DFT results

Task: estimate the HSE result for Be₂SbN₃ [Cmc2₁, no. 36] (fixed Be₂PN₃ cell).
Answer: calculated direct band gap 3.813 eV

Q: What does HSE give for Pd₄NiAu intermetallic [P4/mmm, no. 123] (remark: doubtful: the run may have ended in a false, metastable or unconverged electronic or spin state; without LO-TO splitting)?
A: The highest Γ-point phonon frequency is 239 cm⁻¹.

Task: estimate the HSE result for TiCoZn intermetallic [Cmcm, no. 63].
Answer: calculated electronic band gap 0.0 eV

Task: estimate the SevenNet-0 (machine-learned potential) result for Sb₂CrO₂Te₃ [I4/mmm, no. 139].
Answer: atomic volume 22 Å³/atom

Q: What does HSE give for Ca₄Po₃Te [Pm3̄m, no. 221]?
A: The calculated direct band gap is 2.173 eV.

Q: What does DFT-LDA give for B2 GaCo (+3% isotropic strain within the (111) plane)?
A: The atomic volume is 12 Å³/atom.
In experiments on unstrained GaCo (Pm-3m), the volume is 11.92 Å³/atom (diffraction).

Q: What does GGA-PBEsol give for cubic perovskite CaCsCl₃ [Pm3̄m, no. 221]?
A: The E_form is -2.3 eV atom⁻¹.

Q: What does rev-vdW-DF2 give for Ta₂NbWCu₂ intermetallic [Cmmm, no. 65]?
A: The density of states within about 0.2 eV of the Fermi energy is 0.626 states/eV per atom.

Task: estimate the SG4 result for TaVCu₆Zn₄ intermetallic [I4/mmm, no. 139].
Answer: density of states within about 0.4 eV of the Fermi energy 0.478 states/eV per atom

Task: estimate the r2SCAN+rVV10 result for PtNi intermetallic [R3̄m, no. 166] (under biaxial strain of +1% in the (112̄0) plane, other dimensions fixed).
Answer: density of states within about 0.2 eV of the Fermi energy 0.608 states/eV per atom, mean Fermi speed 5.508 10⁵ m/s, spin polarization P close to the Fermi level -40.73 %, highest spin magnetic moment among all atomic sites 0.995 μB, ΔE vs. the undeformed cell 4.308 meV per atom and average in-plane normal stress (+ tensile, − compressive) 5.059 GPa
As measured, unstrained Ni0.5Pt0.5 (alloy, Fm-3m) has an ordered moment of 0.28 μB (for Ni, magnetic diffuse neutron scattering).

Q: What does GGA-PBEsol give for YTiInGa intermetallic [F4̄3m, no. 216] (remark: not the ground state)?
A: The density of states within about 0.2 eV of the Fermi energy is 1.089 states/eV per atom, the mean Fermi speed is 2.338 10⁵ m/s, the spin polarization P close to the Fermi level is 52.68 %, the elastic stiffness coefficient c11 is 59.43 GPa, the elastic stiffness coefficient c12 is 90.08 GPa and the elastic stiffness coefficient c44 is 32.35 GPa.

Task: estimate the HSE result for AgCuAl intermetallic [P3̄m1, no. 164] (fixed PtCuAl cell).
Answer: calculated electronic band gap 0.0 eV